[DFT-r2SCAN] Mg2PtGaO6 (space group R3, #146): formation energy = -1.89 eV per atom
[DFT-PBEsol] WMoIr2Co4 (space group Amm2), +0.5% biaxial strain in the (001) plane: mean density of states in a window of roughly ±0.2 eV centred on EF = 0.789 states/eV per atom, spin polarisation of the electronic states near the Fermi level = 6.78 %, largest local magnetic moment (spin contribution) = 0.532 μB, energy difference ΔE with respect to the unstrained lattice = 1.119 meV per atom, direction-averaged in-plane stress σip (positive for tension) = 2.859 GPa
[DFT-PBEsol] Cu2CrSiSe4 (space group Pmn21): cell volume per atom = 21.0 A^3/atom
[HSE06+BSE] SiO2 (space group Cc, #9), +1.5% biaxial strain in the (001) plane: EB of the lowest-lying direct exciton = 1.453 eV, RI at 589 nm (incl. excitons) = 1.543 [expt.: unstrained SiO2 (tridymite, Cc): refractive index 1.47 (at 589 nm, average over directions); unstrained SiO2 (α-quartz, P3121): exciton binding energy 0.6 eV (single crystal, approximate, absorption edge minus first exciton peak)]
[r2SCAN-L] TiAg (space group P4/mmm, #123): formation energy = 0.16 eV per atom [expt.: TiAg (P4/nmm): formation enthalpy -3.199 kJ/mol, or -0.01658 eV/atom (powder, direct synthesis calorimetry)]
[r2SCAN+D3(BJ)-ATM+SOC] W2Ru4IrPt (space group C2, #5), Amm2 order: mean density of states in a window of roughly ±0.4 eV centred on EF = 0.519 states/eV per atom
[LAK] Mg4Zn3O7 (space group R-3m, #166): electron effective mass m* = 0.37 m₀
[DFT-r2SCAN] UPd2Si2 (space group I4/mmm, #139), +2.4% biaxial strain in the (001) plane (remark: doubtful: the cell isn't fully relaxed): cell volume per atom = 17.4 A^3/atom [expt.: unstrained UPd2Si2 (I4/mmm): volume 17.67 Å³/atom (diffraction)]